{"formula": "Zn3AcP3", "sg": "Pnma", "xc": "r2SCAN+rVV10", "density [g/cm³]": 6.08, "energy above competing phases [meV/atom]": -67, "cohesive energy [eV/atom]": 3.54}
{"formula": "Ni2TiMg2", "sg": "P4/mmm", "xc": "r2SCAN", "density [g/cm³]": 4.60, "cohesive energy [eV/atom]": 3.71, "states at Fermi level [per eV per atom]": 0.516}
{"formula": "33% GaAs-alloyed GaP:Be (N_Be = 10^17.5 cm⁻³, T_growth = 900 °C, anion share = 0.5)", "xc": "Our DFT code (r2SCAN)", "remark": "an upper limit", "log10 of the compensating charge per cm³": 12}
{"formula": "Cs2CuS2H", "sg": "C2/m", "xc": "HSE06", "computed band gap [eV]": 2.65}
{"formula": "Zr2SrBaO6", "sg": "Fm-3m", "case": "(210) surface plane", "xc": "r2SCAN+rVV10", "surface energy [J/m2]": 1.60}
{"formula": "Ca2NBr", "sg": "R-3m", "case": "ion: Ca, by: vacancy", "xc": "the learned potential PET-MAD (on structures that it relaxed and DFT didn't)", "migration barrier for Ca by vacancies, by a learned potential [eV]": 0.94, "migration barrier for Ca by vacancies in all three directions, by a learned potential [eV]": 4.09}
{"formula": "LiGe2N3", "sg": "Cmc21", "xc": "r2SCAN", "net magnetic moment [μB/atom]": 0.00}
{"formula": "CdPb2F6", "sg": "Immm", "xc": "r2SCAN", "density [g/cm³]": 7.49, "energy above competing phases [meV/atom]": 13, "cohesive energy [eV/atom]": 3.85}
{"formula": "Na-doped SnSe (10^18.65 cm⁻³) grown at 430 °C with an anion share of 1", "xc": "Our DFT code (r2SCAN)", "log10 of the holes per cm³": 19.83, "acceptor level [eV]": 0.00104, "log10 of the compensating charge per cm³": 12.75, "log10 of the solubility per cm³": 20.25, "supersaturation [eV]": -0.319}
{"formula": "SnNa2Cl6", "sg": "R3", "xc": "r2SCAN", "density [g/cm³]": 2.60, "energy above competing phases [meV/atom]": -36, "cohesive energy [eV/atom]": 3.06}
{"formula": "Co2Pr2Si2I", "sg": "C2/c", "xc": "r2SCAN", "remark": "4f moments left out; the magnetic order is undecided", "net magnetic moment [μB/atom]": 0.00}
{"formula": "WS2:C ([C] = 10^15.6 cm⁻³, growth temperature 900 °C, anion share 1)", "xc": "VASP (PBEsol)", "remark": "an upper limit", "log10 of the compensating charge per cm³": 12}
{"formula": "Zn3Te2Se", "sg": "P3m1", "xc": "r2SCAN+rVV10", "formation energy [eV/atom]": -0.61}
{"formula": "face-centered cubic Pa", "case": "(331) surface plane", "xc": "r2SCAN", "work function [eV]": 3.26}
{"formula": "Ni2MnMg2", "sg": "I4/mmm", "xc": "PBEsol", "volume [Å³/atom]": 14.4}
{"formula": "Pd3La", "sg": "P63/mmc", "xc": "r2SCAN", "formation energy [eV/atom]": -0.78}
{"formula": "Nd2MgTiO6", "sg": "P21/m", "xc": "r2SCAN", "bulk modulus [GPa]": 165}
{"formula": "half-Heusler PbAuHo", "xc": "r2SCAN", "remark": "4f moments left out", "net magnetic moment [μB/atom]": 0.00}
{"formula": "Sc2CuTlSe4", "sg": "R3m", "case": "ion: Cu, by: vacancy", "xc": "the learned potential PET-MAD (on structures that it relaxed and DFT didn't)", "migration barrier for Cu by vacancies, by a learned potential [eV]": 0.30}
{"formula": "20% CuBr-alloyed CuI:Li (N_Li = 10^17.3 cm⁻³, T_growth = 270 °C, anion share = 0.8)", "xc": "VASP (PBEsol with hybrid band edges)", "log10 of the holes per cm³": 18.68, "log10 of the compensating charge per cm³": 17.69}
{"formula": "2-CH3-substituted Mg-based ZIF with F at ring positions 4 and 5", "xc": "PBE perturbation theory with r2SCAN-D4 force constants", "static permittivity": 2.06}
{"formula": "anion-first AlGaP2 on +1% strained Si", "xc": "PBEsol", "size of the barrier's strain [%]": 0.630}
{"formula": "ThTeF2", "sg": "Pmmn", "case": "gap: HSE06, wavelength: 500, thickness: 500", "xc": "r2SCAN+D4 with independent particles and HSE06's gap, at long wavelengths", "long-wave refractive index by independent particles": 2.60, "long-wave birefringence by independent particles": 0.301}
{"formula": "α-MgSO4", "xc": "r2SCAN", "computed least direct gap [eV]": 6.66}
{"formula": "SnF4", "sg": "I4/mmm", "xc": "HSE06", "computed band gap [eV]": 5.42}
{"formula": "Ba4Ge4H", "sg": "Pmm2", "xc": "r2SCAN+rVV10", "density [g/cm³]": 5.33, "cohesive energy [eV/atom]": 3.75, "states at Fermi level [per eV per atom]": 0.309}
{"formula": "Ba2Ru2HgAs2", "sg": "P21/m", "xc": "r2SCAN+rVV10", "formation energy [eV/atom]": -0.73}
{"formula": "YSr2SbO6", "sg": "P21/c", "xc": "r2SCAN", "net magnetic moment [μB/atom]": 0.00}
{"formula": "SnBO3", "sg": "R-3", "xc": "r2SCAN", "binding energy of a hydrogen-like donor [meV]": 26.47, "orbital radius of a hydrogen-like donor [Å]": 13.3, "static permittivity that screens a point charge": 20.4}
{"formula": "Be3Te2IBr", "sg": "I-42d", "xc": "r2SCAN", "volume [Å³/atom]": 25.2}
{"formula": "fcc Pb", "case": "(111) surface plane", "xc": "PBE", "work function [eV]": 3.57, "lab value": "work function = 3.8 eV ((111) face, 78 K, constant-current STS of field emission resonances)"}
{"formula": "orthorhombic PbCsBr3", "xc": "HSE06", "computed least direct gap [eV]": 2.65}